We ran WC on Hf2SiGe (Pmmm, No. 47) (in the unit cell of Ti2SiGe) and found that its DOS near EF (about ±0.2 eV) is 0.346 states/eV per atom. When GaAgPtIn (F-43m, No. 216) is calculated with rev-vdW-DF2 (remark: doubtful), the DOS near EF (about ±0.2 eV) is 0.243 states/eV per atom. When Ni6CoMn (P4/mmm, No. 123) (under biaxial strain of -1.6% in the (001) plane) is calculated with DFT-PBE, the DOS near EF (about ±0.2 eV) is 1.114 states/eV per atom, the electron spin polarization in an energy window around EF is -60.75 % and the maximum local spin moment is 3.126 μB. We ran DFT (LDA) on CsCl-type AlRh and found that its DOS near EF (about ±0.2 eV) is 0.273 states/eV per atom, its Fermi-surface average of vF is 5.664 10⁵ m/s, its polarization-averaged intraband plasma energy is 4.951 eV and its direction-averaged resistivity scaling figure of merit (ρ0λ) is 16.81 10⁻¹⁶ Ω m². We ran DFT-r2SCAN on MoTiN2 (P-6m2, No. 187) and found that its DOS near EF (about ±0.2 eV) is 0.411 states/eV per atom and its Fermi-surface average of vF is 4.364 10⁵ m/s. We ran DFT-PBEsol on Ti2NbMo3 (Cmmm) and found that its DOS near EF (about ±0.2 eV) is 1.073 states/eV per atom. When PdTiZr2Si4 (Pm, No. 6) (under biaxial strain of -2.4% in the (001) plane) is calculated with DFT-PBEsol, the DOS near EF (about ±0.2 eV) is 0.542 states/eV per atom. When MoNb2V2C5 (R-3m, No. 166) is calculated with DFT-PBE, the DOS near EF (about ±0.2 eV) is 0.535 states/eV per atom. We ran LAK on Co2Fe2N (P4/mmm, No. 123) (under biaxial strain of -1.2% in the (001) plane) and found that its DOS near EF (about ±0.2 eV) is 0.530 states/eV per atom, its electron spin polarization in an energy window around EF is -79.01 % and its maximum local spin moment is 2.876 μB. When face-centered cubic Ni is calculated with DFT-r2SCAN, the DOS near EF (about ±0.2 eV) is 1.387 states/eV per atom, the Fermi-surface average of vF is 3.310 10⁵ m/s, the electron spin polarization in an energy window around EF is -79.74 % and the maximum local spin moment is 0.745 μB. Experimentally, Ni (Fm-3m) has an ordered moment of 0.6 μB (for Ni, reduced to saturation at 0 K). When Pt3TiSi4 (Pm, No. 6) (-2.25% equibiaxial strain in (001), other strain components zero) is calculated with WC, the DOS near EF (about ±0.2 eV) is 0.552 states/eV per atom. When MoZr2HfC2N2 (Cm, No. 8) (under biaxial strain of +2.25% in the (001) plane) is calculated with DFT-PBEsol, the DOS near EF (about ±0.2 eV) is 0.510 states/eV per atom, the energy relative to the unstrained structure is 13.41 meV/atom and the mean in-plane stress (negative in compression) is 7.889 GPa. We ran DFT-r2SCAN on Fe3CoB2 (Fmm2) (+2.4% uniaxial strain along [010]) and found that its DOS near EF (about ±0.2 eV) is 0.516 states/eV per atom, its electron spin polarization in an energy window around EF is -58.56 % and its maximum local spin moment is 2.568 μB. When AlRuLa2O6 (I4/m, No. 87) (under biaxial strain of -0.5% in the (001) plane) is calculated with DFT-PBEsol, the DOS near EF (about ±0.2 eV) is 0.432 states/eV per atom, the electron spin polarization in an energy window around EF is -84.56 %, the maximum local spin moment is 0.541 μB, the energy relative to the unstrained structure is 0.613 meV/atom and the mean in-plane stress (negative in compression) is -1.732 GPa. We ran DFT-r2SCAN on ZrTaC2 (R-3m) and found that its DOS near EF (about ±0.2 eV) is 0.268 states/eV per atom and its Fermi-surface average of vF is 7.711 10⁵ m/s. When Zn6VNb (P4/mmm, No. 123) (+3% equibiaxial strain in (001), other strain components zero) is calculated with DFT-PBE, the DOS near EF (about ±0.2 eV) is 0.482 states/eV per atom, the energy relative to the unstrained structure is 18.93 meV/atom and the mean in-plane stress (negative in compression) is 7.028 GPa.